Simulation summary

DFT-PBE run on MgPbF6 [P4/mmm] finished: density of states within about 0.2 eV of the Fermi level = 0.335 states/eV per atom
r2SCAN+D3(BJ) run on Ga2B2N3P [P3m1], lattice parameters set to Al2B2N3P values finished: density of states within about 0.2 eV of the Fermi level = 0.192 states/eV per atom
DFT-PBE run on tetragonal perovskite RuSrO3 [I4/mcm], +3% strain along [110], no Poisson relaxation finished: density of states within about 0.2 eV of the Fermi level = 0.459 states/eV per atom, spin polarisation near the Fermi level = -36.86 %, largest spin moment on one atom = 1.338 μB, energy relative to the unstrained cell = 8.655 meV/atom, uniaxial stress, positive in tension = 7.455 GPa; vs lab value: unstrained RuSrO3 (perovskite, Pnma): ordered moment = 1.4 μB (for Ru, neutron diffraction)
DFT-PBEsol run on Ag6AuPd [P4/mmm], (001) plane strained biaxially by -2.4% finished: density of states within about 0.2 eV of the Fermi level = 0.206 states/eV per atom, energy relative to the unstrained cell = 7.326 meV/atom, mean in-plane stress, positive in tension = -3.221 GPa
DFT-PBEsol run on AlTi4Si3 [I4/mmm] finished: density of states within about 0.2 eV of the Fermi level = 0.559 states/eV per atom
DFT-r2SCAN run on WTe2, sheet finished: density of states within about 0.2 eV of the Fermi level = 0.115 states/eV per atom
BLYP run on VZr2Se6, sheet (remark: doubtful) finished: density of states within about 0.2 eV of the Fermi level = 0.480 states/eV per atom
DFT-PBEsol run on Ni5Fe2Mn [C222], (001) plane strained biaxially by +2% finished: density of states within about 0.2 eV of the Fermi level = 0.921 states/eV per atom, spin polarisation near the Fermi level = -47.60 %, largest spin moment on one atom = 3.049 μB, energy relative to the unstrained cell = 9.917 meV/atom, mean in-plane stress, positive in tension = 7.116 GPa
DFT-PBEsol run on NbTaSiGe [Pmmm] finished: density of states within about 0.2 eV of the Fermi level = 0.476 states/eV per atom, mean Fermi velocity = 7.122 10⁵ m/s
LAK run on GaIn2Te3 [Immm] finished: density of states within about 0.2 eV of the Fermi level = 0.366 states/eV per atom
DFT-PBEsol run on cubic VN finished: density of states within about 0.2 eV of the Fermi level = 0.824 states/eV per atom, mean Fermi velocity = 4.503 10⁵ m/s, shear modulus (Hill average) = 172.8 GPa, Young's modulus (Hill average) = 444.1 GPa, elastic constant C11 = 693.1 GPa, elastic constant C12 = 170.5 GPa; vs lab value: shear modulus = 142 GPa (NaCl type), Young's modulus = 380 GPa (cubic, 298 K); VN (Fm-3m): C11 = 533 GPa (film, line-focus acoustic microscopy); VN (cubic, Fm-3m): C12 = 142 GPa (epitaxial single-crystal film on MgO(001), 2.6 um thick, SAW velocity directional variation)
r2SCAN+rVV10 run on NbTi3Si2Ge2 [Pmmm], under 8 GPa pressure finished: density of states within about 0.2 eV of the Fermi level = 0.526 states/eV per atom
DFT-PBEsol run on Nb2CN [R-3m], +1.5% (10-10) biaxial strain, out-of-plane dimension fixed finished: density of states within about 0.2 eV of the Fermi level = 0.315 states/eV per atom, mean Fermi velocity = 7.121 10⁵ m/s, energy relative to the unstrained cell = 10.42 meV/atom, mean in-plane stress, positive in tension = 10.29 GPa
AM05 run on VMn [Pm-3m] (remark: doubtful) finished: density of states within about 0.2 eV of the Fermi level = 0.364 states/eV per atom
DFT (LDA) run on Hf2S3Se [P3m1], on the lattice of Mo2S3Se finished: density of states within about 0.2 eV of the Fermi level = 0.430 states/eV per atom
PBEsol+SOC run on ordered ReS1.5Se0.5, sheet finished: density of states within about 0.2 eV of the Fermi level = 0.238 states/eV per atom